DFT results

## Cu₂CdSnTe₂Se₂ [Fmm2]
r²SCAN+rVV10 results
average volume per atom: 26.9 Å^3/atom

## Cs₂Ag₂ZrTe₄ [C222]
r²SCAN+rVV10 results
average volume per atom: 36.2 Å^3/atom
expt.: volume 35.74 Å³/atom (diffraction)

## PbMg8Hg7O16 [C2/m]
B3LYP results
average volume per atom: 14.1 Å^3/atom

## Ag₂ZnSiTe₄ [I4̄]
HSE06+D3 results
average volume per atom: 28.4 Å^3/atom

## LaO(O₂) [Cmcm]
r²SCAN results
average volume per atom: 13.5 Å^3/atom

## ZrNb₃Al₂C₂ [P3m1]
r²SCAN results
average volume per atom: 15.2 Å^3/atom

## ScIn₃S₆ [R3]
r²SCAN+rVV10 results
average volume per atom: 21.8 Å^3/atom

## Heusler Cu2ZrAl [Fm-3m]
r²SCAN results
average volume per atom: 14.9 Å^3/atom

## MgTaIr₂ [Fm3̄m]
r²SCAN results
average volume per atom: 15.5 Å^3/atom

## Tb(SO₃)Cl [Pnma]
r²SCAN+rVV10 results
average volume per atom: 17.6 Å^3/atom

## antiperovskite Sr₃SnO
r²SCAN+rVV10 results
average volume per atom: 26.9 Å^3/atom

## Zr2ZnAl3 [R-3m]
r²SCAN results
average volume per atom: 17.2 Å^3/atom

## ScVGe [I4/mmm], spin-unpolarized
r²SCAN+rVV10 results
average volume per atom: 16.9 Å^3/atom

## CaZn₂Sb₂ [P3̄m1]
r²SCAN results
average volume per atom: 25.5 Å^3/atom
expt.: volume 25.50 Å³/atom (diffraction)

## AcGe₂ [I4₁/amd]
r²SCAN results
average volume per atom: 26.2 Å^3/atom

## MgNi₂Sn [P6₃/mmc], spin-unpolarized
r²SCAN results
average volume per atom: 15.3 Å^3/atom
expt.: MgNi2Sn (Fm-3m): volume 14.17 Å³/atom (diffraction)

## La2NiGaSi2 [Pmm2]
r²SCAN results
average volume per atom: 21.7 Å^3/atom

## Ca₃Y [P4/nmm]
r²SCAN+rVV10 results
average volume per atom: 39.9 Å^3/atom

## Ba₂CrO₅ [C2/m]
r²SCAN results
average volume per atom: 18.1 Å^3/atom

## Ag₂SeO₄ [Fddd]
HSEsol results
average volume per atom: 14.5 Å^3/atom
expt.: volume 14.60 Å³/atom (diffraction)

## Ti₂GeN [P6₃/mmc]
r²SCAN results
average volume per atom: 12.7 Å^3/atom

## TlFeSe₂ [C2/m]
r²SCAN results
average volume per atom: 27.2 Å^3/atom
expt.: volume 25.75 Å³/atom (diffraction)

## cubic quadruple perovskite LaMn₇O₁₂
r²SCAN results
average volume per atom: 10.4 Å^3/atom

## Zr₁₄Al₂₈C₃₅O [R3], spin-unpolarized
r²SCAN results
average volume per atom: 11.8 Å^3/atom